First-principles data

Crystal & Space group & Method & Result & experimental value \\
\hline
La3 Si2 & P4/mbm & r²SCAN+D4 & lattice constant a 7.930 Å; lattice constant c 4.452 Å & a = 7.87, c = 4.5 Å \\
C15 LaPt2 & Fd-3m & HSE06 & lattice constant a 7.810 Å & a = 7.774 Å (diffraction) \\
Dy2O3 & Ia-3 & vdW-DF3-opt2 & lattice constant a 10.598 Å & a = 10.665 Å (X-ray powder diffraction) \\
europium iron garnet (Eu3Fe5O12) & - & PBE+D3 & lattice constant a 12.453 Å & a = 12.498 Å (garnet) \\